With DFT-LDA, we obtain for the (110) surface of alpha-PbO2-type SnO2 (Pbcn) (11.0 Å film) a theoretical smallest direct gap of 0.994 eV. Experiment gives SnO2 (Pbcn) a band gap of 3.74 eV (film, optical transmission).